GFN1-xTB (tight binding) run on Al6NP5 (C222) finished: B_0 = 72 GPa
PBEsol run on B4N3P (Cm), -1.5% equibiaxial strain in (001) finished: maximum first-shell bond length around phosphorus = 1.845 Å, strain component in the direction normal to (001) = 0.778 %
MACE-MPA-0 (machine-learned potential) run on MgSrB8 (Pmn21) finished: polycrystalline shear modulus in the Voigt-Reuss-Hill approximation = 80.59 GPa, VRH Young's modulus = 204.6 GPa
MACE-MPA-0+D3(BJ) (machine-learned potential) run on AlYScN3 (P3m1) finished: minimum optical phonon frequency ω_min at the Γ point (imaginary modes negative) = 140.8 1/cm
MACE-MPA-0 (machine-learned potential) run on HfMnB (P-62m) finished: C44 = 141.2 GPa
PBE run on AuRbSe (Cmcm), strained +3% in shear between [001] and [010] finished: strain-induced change in total energy = 0.739 meV per atom, shear stress component = 0.221 GPa
PBEsol+D3(BJ) run on ε-SnAg3 (Pmmn), +1.5% equibiaxial strain in (001) finished: density of states N(E) averaged over approximately E_F ± 0.2 eV = 0.273 states/eV per atom
MACE-MPA-0 (machine-learned potential) run on HfGeN2 (P4/mmm) finished: formation energy from the elements = -0.51 eV atom⁻¹
PBE+U run on Cs4MnCu3F12 (Im-3m) finished: a-axis length = 8.578 Å
PBEsol run on ordered ZnS0.2Te0.8 (R3m), +2.4% equibiaxial strain in (0001) finished: orientationally averaged effective hole mass (harmonic average) = 0.207 m_e, strain-induced change in total energy = 9.279 meV per atom, mean biaxial stress (tension positive) = 2.389 GPa
EAM (force field) run on Mg2Cu (P6222), -2% uniaxial strain along [1-100] (remark: doubtful: it relaxed to a cell whose proportions differ from the given one's by over 8%) finished: average volume per atom = 19.5 Å³/atom; vs measured: unstrained Mg2Cu (Fddd): volume 18.22 Å³/atom (diffraction)
MACE-MPA-0 (machine-learned potential) run on Ni2Ir2GeSi (P-6m2) finished: formation energy from the elements = -0.29 eV atom⁻¹